DFT results

B2 RuGa [Pm-3m, no. 221] / LAK / average volume per atom 14 Å³ per atom; vs experimental value: volume = 13.64 Å³/atom (diffraction)
CoNi2Ru [P3m1, no. 156] / MACE-MPA-0 (machine-learned potential) / compression modulus 208 GPa
MgCdIn4O8 [F-43m, no. 216] / PBE / average electron effective mass 0.20 mₑ
NbVN2 [Pmm2], +1.6% biaxial strain in the (001) plane / PBE (remark: without LO-TO splitting) / maximum zone-center phonon frequency (no LO-TO splitting) 603 cm⁻¹
ordered GaTe0.25Se0.75 [P3m1, no. 156], uniaxial strain ε = -0.5% along [0001] / SevenNet-0+D3(BJ) (machine-learned potential) / average volume per atom 26 Å³ per atom
ordered Hf0.75Ti0.25N [Pm-3m, no. 221] / PBE / E_f -1.7 eV/atom
CaZn2Cu3 [Cmmm, no. 65], uniaxial strain ε = +3% along [100] / SevenNet-0 (machine-learned potential) / strain-induced change in total energy 2.307 meV/atom / tension-positive uniaxial stress 1.529 GPa
Al3FeCo2Ni2 [I4mm, no. 107], uniaxial strain ε = +1.6% along [100] / PBEsol / magnetic moment per atom 0.6 μB/atom
SrGeCO [P3m1] / MACE-MPA-0 (machine-learned potential) / average volume per atom 19 Å³ per atom
TeO2 [Pmc21] / HSE06@PBE / calculated minimum direct band gap 4.407 eV; vs experimental value: TeO2 (alpha-TeO2 (paratellurite), P41212): smallest direct gap = 3.79 eV (powder, diffuse reflectance spectroscopy)
W3MoSe4Te4 [Pmm2, no. 25] / PET-MAD-S 1.6+D3(BJ) (machine-learned potential) (remark: without LO-TO splitting) / maximum zone-center phonon frequency (no LO-TO splitting) 315 cm⁻¹
GdAlO3 [Pm-3m] / PBEsol / calculated band-gap energy 1.8 eV; vs experimental value: GdAlO3 (Pnma): optical gap = 7.08 eV (host exciton energy)
CdMg3SSe3 [R3m] / PET-OMAD-S (machine-learned potential) / E_f -1.1 eV/atom
ScInSi2O7 [C2, no. 5] / r2SCAN / hole effective mass (harmonic mean over directions) 2.436 mₑ / polycrystalline shear modulus in the Voigt-Reuss-Hill approximation 72.93 GPa / Young's modulus E in the Hill approximation 191.6 GPa / Poisson's ratio (Voigt–Reuss–Hill average) 0.314 / longitudinal sound speed in the polycrystalline material 7.988 km s⁻¹
Pd2GeSi [P4mm], +2.25% shear strain between [110] and [001] / SevenNet-0 (machine-learned potential) / strain-induced change in total energy -0.927 meV/atom / shear stress -0.633 GPa
K2CoZnF6 [P4/mmm, no. 123] / PBE+U / cell parameter a 4.094 angstrom / lattice parameter c 8.357 angstrom